DFT results

MgPt2AuO6 [Cmmm] / r²SCAN / volume 11.6 Å³ per atom
MgSc5Se8 [F-43m] / r2SCAN+rVV10 / volume 24.8 Å³ per atom
SmAuPb [P6_3/mmc] / r²SCAN / volume 25.5 Å³ per atom
Ba2NpVO6 [Fm-3m] / r²SCAN / volume 14.5 Å³ per atom
PdTe2Se4I2 [P-1] / r2SCAN+rVV10 / volume 31.1 Å³ per atom
C3H8NNaO6S [P2_1/c] / r2SCAN+rVV10 / volume 9.0 Å³ per atom [measured: volume 9.44 Å³/atom (298 K, diffraction)]
SrAg8In3 [R3m] / r²SCAN / volume 20.8 Å³ per atom
AsS2 [C2/m] / r2SCAN+rVV10 / volume 21.5 Å³ per atom
CsFeF3 [Cmmm] / r2SCAN+U / volume 15.6 Å³ per atom [measured: CsFeF3 (P63/mmc): volume 16.31 Å³/atom (diffraction)]
SrRhIrAs2 [I-4m2] / r²SCAN / volume 20.1 Å³ per atom
ScPtGaSi [Amm2] / r²SCAN / volume 16.1 Å³ per atom
Hf3Pd3Al2 [P6_3/mcm] / r²SCAN / volume 17.4 Å³ per atom